PBE predicts that rhombohedral InGaO3 (space group #148) (under uniaxial strain of -1.5% in the [11-20] direction) has an average volume per atom of 12 Å3/atom. Experiment gives unstrained InGaO3 (P63/mmc) a volume of 11.42 Å³/atom (diffraction). r2SCAN+rVV10 gives trigonal Ga2TeSe (space group #164) (remark: doubtful: it includes the strain energy of another functional's geometry) a total energy with respect to the P-6m2 configuration with 30% unlike-atom pairs of 0.242 meV/atom. revPBE+D3(BJ) gives InPbSe2 (space group P4/mmm) a ΔEf of -0.5 eV per atom. PBE predicts that rhombohedral Tb2Mn11Fe6 (space group #166) has a ΔEf of 0.0 eV per atom. HSE06@PBE predicts that monoclinic Li5SbO5 (space group #12) has a calculated minimum vertical band gap of 4.897 eV. PBEsol predicts that cubic GaFeO3 (space group #221) has an average volume per atom of 10 Å3/atom. r2SCAN gives orthorhombic InGa2AuSb4 (space group #25) an average volume per atom of 30 Å3/atom. LDA predicts that tetragonal MnCoNi6 (space group #123) (under uniaxial strain of -3% in the [110] direction) has a calculated band gap of 0.0 eV. PBE gives rhombohedral MgCdZn2O4 (space group #160) ((0001)-plane biaxial strain: +0.75%) a lattice parameter a of 3.364 angstrom, a lattice parameter c of 33.13 angstrom, a density of 5.085 g/cm3, an average distance from each atom to its closest neighbor of 2.017 angstrom, a shortest bond length from Mg to its first coordination sphere of 1.968 angstrom and a maximum first-shell bond length around magnesium of 2.031 angstrom. PBE+U gives Ca2CoAsO6 (space group C2/m) a magnetic moment per atom of 0.0 μ_B/atom. PBE predicts that tetragonal TaWTe8 (space group #89) (under uniaxial strain of -1.5% in the [001] direction) has an average volume per atom of 30 Å3/atom. SevenNet-l3i5 (machine-learned potential) gives rhombohedral FeCoC2O6 (space group #148) ((0001)-plane biaxial strain: -2.4%) an average volume per atom of 10 Å3/atom. PBE gives orthorhombic Pt2SiGe (space group #26) ((001)-plane biaxial strain: -0.5%) a maximum first-shell bond length around platinum of 3.005 angstrom and a strain component in the direction normal to (001) of 0.543 %. PBEsol gives GaAlAsSb (space group R3m) (+4.5% shear strain between [0001] and [1-100]) (remark: without LO-TO splitting) a highest optical phonon frequency at Γ of 351 cm^-1. PET-OMat-S (machine-learned potential) gives rhombohedral MgRuSb2 (space group #160) (remark: doubtful: it relaxed to a cell whose proportions differ from the given one's by over 8%; without LO-TO splitting) a highest optical phonon frequency at Γ of 248 cm^-1. PBEsol predicts that Ti2SiGe (space group Pmmm) (+0.5% biaxial strain in the (001) plane) has an electronic density of states near the Fermi level (within about 0.2 eV) of 0.618 states/eV per atom. PBE gives cubic SrHfO3 (space group Pm-3m) a calculated minimum vertical band gap of 3.998 eV. In experiments on SrHfO3 (Pnma), the band gap is 6.1 eV (film, spectroscopic ellipsometry). PBE+D3(BJ) gives trigonal Re4S4Se3Te (space group #156) a calculated band gap of 0.0 eV. MACE-MPA-0 (machine-learned potential) gives monoclinic Pb3Zr2TiO9 (space group #6) ((010)-plane biaxial strain: +1.6%) an E(ε) − E(0) of 3.366 meV/atom and a ⟨σ∥⟩ (tension positive) of 2.176 GPa. PBE predicts that L11 PtCo (space group #166) (remark: not the ground state) has an electronic density of states near the Fermi level (within about 0.4 eV) of 1.495 states/eV per atom and a maximum local spin moment of 1.915 μB. When PtCo (P4/mmm) is measured, the ordered moment is 1.7 μB (for Co, on a powder). LDA gives trigonal InAlN2 (space group #156) ((0001)-plane biaxial strain: +0.75%) (remark: doubtful) a static dielectric constant ε0 of 11. PBEsol predicts that orthorhombic GaBAsSb (space group #71) has an electronic density of states near the Fermi level (within about 0.2 eV) of 0.413 states/eV per atom and a ⟨vF⟩ of 9.430 10⁵ m/s. PBE gives LaTaO4 (space group Cmc21) (+1.5% biaxial strain in the (001) plane, other dimensions held) (remark: doubtful) a hole effective mass mh* harmonically averaged over directions of 2.250 m0. PBE+U gives tetragonal Ba3HfTi2O9 (space group #99) a hole effective mass mh* harmonically averaged over directions of 1.412 m0.